Computed values

crystal; space group; case; method; remark; result; experiment
Ga2AlN2P; P3m1; -; r²SCAN; -; formation energy from the elements -0.59 eV atom⁻¹; -
Ni₃As₂Te₂; C2/m, #12; -; r²SCAN; doubtful: the average over energy may be far from the value at the Fermi level itself, and can even change the other way; density of states within about 0.2 eV of the Fermi energy 0.527 states/eV per atom; -
TaSc₂C₂; C2/c, #15; -3% biaxial strain in the (001) plane; r²SCAN; -; "maximum first-shell bond length around carbon 2.329 angstrom; relative change in the (001) interplanar spacing 1.290 %"; -
C₃H₃BrN₂S₃; P2₁/m, #11; -1.5% biaxial strain in the (001) plane, other dimensions held; rVV10; -; electron effective mass m* 3.45 m_e; -
NiCo₃Ta₂Si₄; P4̄m2, #115; on the lattice of Hf2Co3NiSi4; r²SCAN; doubtful: the cell isn't fully relaxed; net magnetization 0.25 Bohr magnetons per atom; -
AlB₄N₅; I4̄, #82; -; MS-PBEl; -; average volume per atom 6.8 Å^3/atom; -
SrLi2Pt; Cmcm; -; PBEsol; -; lowest ω_opt(Γ) (< 0 if imaginary) 40.01 cm^-1; -
Sn2Mg2SSe3; P3m1; on the lattice of Pb2Mg2SSe3; HSE06; -; computed min. direct gap 1.913 eV; -
HfS₅; Cmcm, #63; -; rev-vdW-DF2; -; average volume per atom 21.8 Å^3/atom; -
CsHoSe₂; R3̄m, #166; -; PET-OMat-S (machine-learned potential); -; "arithmetic mean of the Voigt and Reuss shear moduli 21.64 GPa; VRH-averaged elastic modulus E 53.77 GPa; C11 64.80 GPa; C12 17.62 GPa; C13 20.02 GPa; C33 68.67 GPa"; -
CuCNSe; P63mc; -; SevenNet-0 (machine-learned potential); -; average volume per atom 19.8 Å^3/atom; -
MnWSe₄; C2/m, #12; -; r2SCAN+rVV10; doubtful: it includes the strain energy of another functional's geometry; formation energy from the elements -0.44 eV atom⁻¹; -
Pd₇Ta; Fm3̄m, #225; -; LDA; doubtful: it includes the strain energy of another functional's geometry; formation energy from the elements -0.26 eV atom⁻¹; -
Rb3AlF6; I4/m; -; PBEsol; -; electron effective mass m* 0.49 m_e; -
AuCl3; P21/c; +1.5% biaxial strain in the (001) plane; HSE06+D3(BJ); -; "onset of the high-absorption region (α ≥ 10/μm) 2.825 eV; reflectance at 589 nm 16.36 %; index of refraction at 589 nm 2.358; absorption index k at 589 nm 0.000; index of refraction at 193 nm 0.920; absorption index k at 193 nm 0.196"; -
Ga5N2As3; R3m; on the lattice of Ga5N2P3; r²SCAN; -; density of states within about 0.2 eV of the Fermi energy 0.056 states/eV per atom; -
ZnCuY₄; P4/mmm, #123; on the lattice of Y4AgZn; OFR2; -; density of states within about 0.2 eV of the Fermi energy 1.269 states/eV per atom; -
BaTi2O5; Pnma; +1.5% biaxial strain in the (100) plane; r²SCAN; -; average volume per atom 13.9 Å^3/atom; unstrained BaTi2O5 (C2): volume 12.70 Å³/atom (293 K, diffraction)
double perovskite BiCuCs₂Cl₆; Fm3̄m, #225; -; r²SCAN; -; formation energy from the elements -1.54 eV atom⁻¹; -
NbHf₃CN₃; Amm2, #38; -1.5% biaxial strain in the (001) plane, other dimensions held; r²SCAN; -; "avg. NN distance rNN 2.212 angstrom; shortest C–neighbor distance in the first coordination shell 2.193 angstrom; maximum first-shell bond length around carbon 2.224 angstrom"; -
Ag4Cl2IBr; C2; -; HSE06; -; "lattice constant a 8.831 angstrom; lattice constant b 12.53 angstrom; lattice constant c 6.243 angstrom; ρ_calc 4.821 g/cm3; avg. NN distance rNN 2.672 angstrom"; -
Ge₂W; I4/mmm, #139; -; HSE06; -; computed band gap 0.00 eV; -
MnFe5CoNi; Immm; +3% biaxial strain in the (001) plane; LDA; -; net magnetization 1.98 Bohr magnetons per atom; -
Sn4Se5S; C2/m; -; r²SCAN; -; average volume per atom 27.7 Å^3/atom; -
ZrCrN₂; C2/m, #12; spins parallel; BLYP; -; "density of states within about 0.4 eV of the Fermi energy 0.384 states/eV per atom; DOS spin polarization near EF -4.27 %; largest atomic spin magnetic moment 2.508 μB"; -
elpasolite VKCs₂F₆; -; -; r²SCAN; doubtful: two programs disagree under PBEsol; largest atomic spin magnetic moment 1.877 μB; -
BiPd₂Te; P6̄m2, #187; -; HSE06; -; computed band gap 0.00 eV; -
Mo₂TaC₂; R3̄m, #166; -; HSE06; -; formation energy from the elements -0.31 eV atom⁻¹; -
Hf4ZrS9Te; P3m1; -; mBEEF; doubtful: it includes the strain energy of another functional's geometry; formation energy from the elements -1.61 eV atom⁻¹; -
GaAlZn₂Ag₂Se₆; P1, #1; -4.5% uniaxial strain along [010]; HSE06; -; average volume per atom 24.0 Å^3/atom; -
Hg₃CdS₃Se; Amm2, #38; -; PET-MAD-S 1.6 (machine-learned potential); -; "arithmetic mean of the Voigt and Reuss shear moduli 13.00 GPa; VRH-averaged elastic modulus E 36.02 GPa; Hill-averaged Poisson ratio 0.386; isotropic aggregate VP 3.183 km s⁻¹; S-wave velocity of the polycrystalline material 1.374 km s⁻¹; Debye temperature from elastic constants 154.4 K"; -
Ba4SbAsBr2; I-4m2; -; r²SCAN; -; "C13 9.77 GPa; C33 40.19 GPa; C44 10.79 GPa; Hill-averaged Poisson ratio 0.248; isotropic aggregate VP 3.177 km s⁻¹; S-wave velocity of the polycrystalline material 1.839 km s⁻¹"; -